| compound | symmetry | system | functional | remark | computed smallest direct gap [eV] | experiment |
|---|---|---|---|---|---|---|
| BiAlO<sub>3</sub> | I4/mcm | - | PBE0@PBE | - | 3.383 | - |
| alpha-KHF<sub>2</sub> | - | -0.75% [110] uniaxial strain | DFT (LDA) | - | 6.894 | - |
| ordered Mo<sub>0.75</sub>W<sub>0.25</sub>Se<sub>2</sub> | Pmm2 | -0.75% (010) biaxial strain | GFN1-xTB (tight binding) | - | 1.270 | - |
| Mg2PCl | R3m | +2.4% biaxial strain in the (0001) plane, other dimensions held | DFT (LDA) | doubtful: the gap is so narrow that the bands may be crossed or inverted | 0.101 | - |
| sulvanite-type Cu<sub>3</sub>TaSe<sub>4</sub> | P-43m | [111] axis strained by +2.4%, remaining dimensions unchanged | r2SCAN+D3(BJ) | - | 2.179 | - |
| wurtzite InP | P6<sub>3</sub>mc | - | DFT-r2SCAN | - | 1.105 | InP (P63mc): band gap = 1.42 eV (nanostructure, 300 K, photoluminescence) |
| W<sub>2</sub>MoO<sub>9</sub> | Cmmm | -3% (010) biaxial strain | HSE06@PBE | - | 2.598 | - |
| Hf3Sn3N8 | P-6 | - | DFT-HSE06 | - | 2.255 | - |
| calcite-type LuBO<sub>3</sub> | - | +2% (0001) biaxial strain | HSE06@PBE | - | 7.254 | - |
| ordered Hf<sub>0.5</sub>Zr<sub>0.5</sub>O<sub>2</sub> | Pmmn | +2% [010] uniaxial strain | HSE06@PBE | - | 6.128 | - |
| Sr<sub>2</sub>NH | R-3m | - | HSE06@PBE | - | 2.896 | - |
| Sn<sub>2</sub>HfGeAs<sub>4</sub> | Cm | - | GW (G0W0@PBE) | - | 0.995 | - |